First-principles data

[DFT-PBE] C54 TiGe2 [#70], (100) facet, slab thickness = 7.4 Å: E_vac − EF = 3.8 eV
[DFT-PBEsol] Ga2Al3 [#71], (010) facet, slab thickness = 6.2 Å (remark: doubtful: the k-mesh, or the interpolation on it, may be too coarse): density of states N(E) averaged over approximately EF ± 0.2 eV = 0.244 states/eV per atom
[DFT-PBEsol] Mg2CdZn3O6 [P31m]: incompressibility = 128 GPa
[HSE06@PBE] γ-TeO2 [P212121], (001) surface, 13.2 Å film: ionization energy = 7.8 eV
[DFT (LDA)] TaW, (100) film, about 11 Å thick, with Mo for the outermost Ta: nearest-neighbor distance averaged over all atoms = 2.659 angstrom, distance between the outermost atomic planes = 9.134 angstrom, nearest-neighbour separation between a substitutional atom and the host film = 2.606 angstrom
[DFT-r2SCAN] ZrTiN2 [P2/m], O substituting for N (next to 2 Ti and 4 Zr), 1 in 16: density of states N(E) averaged over approximately EF ± 0.4 eV = 0.361 states/eV per atom
[DFT-PBEsol] Hf5CN4 [#71], neutral V(Hf) (site 2 of 3), supercell of 30 atoms: average outward displacement of the defect's nearest neighbors = 0.082 angstrom, largest displacement of a host atom = 0.097 angstrom
[PET-OMat-S (machine-learned potential)] InMn2AlGe2 [#99]: VRH shear modulus G = 50.24 GPa, VRH-averaged elastic modulus E = 126.5 GPa, elastic tensor component C11 = 133.0 GPa, elastic tensor component C12 = 77.68 GPa, elastic tensor component C13 = 42.24 GPa, elastic tensor component C33 = 199.8 GPa
[DFT-PBEsol] Pt2Mo-type VNi2, (001) facet, slab thickness = 11.3 Å: nearest-neighbor distance averaged over all atoms = 2.473 angstrom, extent of the slab's atomic coordinates along the surface normal = 9.903 angstrom, smallest interatomic separation = 2.470 angstrom
[DFT-PBE] Sn3Si4Ge7 [#119], neutral V(Sn) (site 2 of 2), supercell of 28 atoms (remark: doubtful): net spin magnetic moment per cell = 0.278 μB, highest spin moment of any atom = 0.019 μB
[DFT-PBEsol] ZB InP: cell parameter a = 5.878 angstrom, volumetric mass density = 4.768 g/cm3, nearest-neighbor distance averaged over all atoms = 2.545 angstrom, smallest interatomic separation = 2.545 angstrom; vs experimental value: a = 5.87 Å (300 K), density = 4.787 g/cm³ (cubic -43m)
[DFT-r2SCAN] TiNiGe2 [#31]: atomic volume = 15 Å3/atom
[HSE06@PBE] thortveitite-type In2Si2O7, (110) facet, slab thickness = 5.2 Å: calculated minimum direct energy gap = 3.836 eV
[DFT-PBE] YSc2Al3N6 [#8]: cell parameter a = 16.38 angstrom, unit cell dimension b = 3.141 angstrom, unit-cell edge length c = 5.389 angstrom
[rev-vdW-DF2] BN [P-6m2], sheet, 4 layers: energy of cleavage = 0.4 J/m2
[DFT (LDA)] cubic perovskite BaSnO3: incompressibility = 168 GPa; vs experimental value: bulk modulus = 146 GPa (cubic, ceramic)
[MACE-MPA-0 (machine-learned potential)] Ti2PdAu [Pmm2]: heat of formation = -0.4 eV atom⁻¹
[DFT-r2SCAN] Ca2CuO2Cl2 [#139], (100) facet, slab thickness = 3.8 Å: density of states N(E) averaged over approximately EF ± 0.2 eV = 0.186 states/eV per atom
[PW91] WMoSeTe3 [#12], freestanding sheet, thickness 1 layer (remark: doubtful): average electron effective mass = 0.50 m_0
[DFT-PBE] LiPbN [P42/mmc]: elastic tensor component C33 = 106.4 GPa, elastic tensor component C44 = 2.28 GPa, Poisson's ratio (Voigt–Reuss–Hill average) = 0.413
[DFT-r2SCAN] SnGe2N4 [#11], Si(Ge) (site 2 of 2), 1 in every 8 substituted: calculated width of the largest electronic gap close to EF = 1.762 eV, calculated energy gap between occupied and unoccupied states = 1.762 eV
[SevenNet-0 (machine-learned potential)] Hf2Ti2NbC5 [#44]: atomic volume = 11 Å3/atom
[B3LYP] chromatite (CaCrO4), (110) facet, slab thickness = 5.2 Å (remark: doubtful): ionization energy = 8.7 eV
[DFT (LDA)] Sn2S3Se [#8], freestanding sheet, thickness 1 layer (remark: doubtful): ionization energy = 6.4 eV
[DFT-PBEsol] LiAg2Br3 [Cmmm]: lowest zone-center optical phonon frequency (negative if imaginary) = 27.16 cm⁻¹
[DFT-r2SCAN] NiFe [Pmmn], (100) surface, 7.5 Å film: density of states N(E) averaged over approximately EF ± 0.2 eV = 0.750 states/eV per atom, spin polarisation near the Fermi level = -67.89 %, highest spin moment of any atom = 3.149 μB
[DFT-PBE] Ru2RhPt [#156], Co(Ru) (next to 3 Pt and 9 Ru), x_Co = 6.25%: density of states N(E) averaged over approximately EF ± 0.4 eV = 1.245 states/eV per atom
[DFT-PBE] Sn2SiGeO8 [Immm] (remark: doubtful: the cell and its end members may not have kept one structure): mixing energy relative to SnGeO4 and SnSiO4 in the Immm structure = -8.532 meV/atom
[PET-MAD-S 1.6 (machine-learned potential)] tetragonal gamma-LiAlO2, (001) facet, slab thickness = 4.7 Å: surface formation energy = 1.8 J/m2
[DFT-PBEsol] B-type Sc2O3: cell parameter a = 13.15 angstrom, unit cell dimension b = 3.179 angstrom, unit-cell edge length c = 7.961 angstrom, volumetric mass density = 4.199 g/cm3, nearest-neighbor distance averaged over all atoms = 2.063 angstrom, angle β between the conventional lattice vectors a and c = 100.6 degrees; vs experimental value: density = 4.163 g/cm³ (monoclinic)
[DFT-PBE] LiCuS [#194], (11-20) facet, slab thickness = 7.8 Å: surface formation energy = 0.4 J/m2
[SCAN] CrSBr [Pmmn]: highest spin moment of any atom = 2.986 μB; vs experimental value: ordered moment = 3.09 μB (orthorhombic FeOCl-type, for Cr, 1.8 K, neutron powder diffraction)